{"formula": "BiO9Ta3", "sg": "P21/m", "xc": "DFT-HSE06", "total magnetic moment per atom [μ_B/atom]": 0.00}
{"formula": "kappa-phase BHf9Mo4", "xc": "DFT-r2SCAN", "cell volume per atom [Å³ per atom]": 19.1, "measured": "volume = 19.27 Å³/atom (diffraction)"}
{"formula": "monoclinic InVO4", "sg": "C2/m", "case": "neutral O vacancy", "xc": "DFT-r2SCAN", "total magnetic moment difference (cell with one vacancy minus perfect cell) [μB]": 0.00}
{"formula": "Zr(SO4)2", "sg": "Pnma", "xc": "G0W0 from r²SCAN", "calculated difference between the direct and fundamental G0W0 band gaps without excitonic effects [eV]": 0.02}
{"formula": "betaII-Li2MnO4Si (120) surface", "xc": "r²SCAN+U", "specific surface energy [J/m²]": 0.78}
{"formula": "α-Gd2Mo3O12", "xc": "r²SCAN+U+rVV10", "remark": "the magnetic order is undecided", "total magnetic moment per atom [μ_B/atom]": 0.82}
{"formula": "La2N3W (110) surface", "sg": "Immm", "xc": "DFT-r2SCAN", "specific surface energy [J/m²]": 1.19}
{"formula": "Au5InSi", "sg": "P4/mmm", "xc": "DFT-r2SCAN", "B0 [GPa]": 129}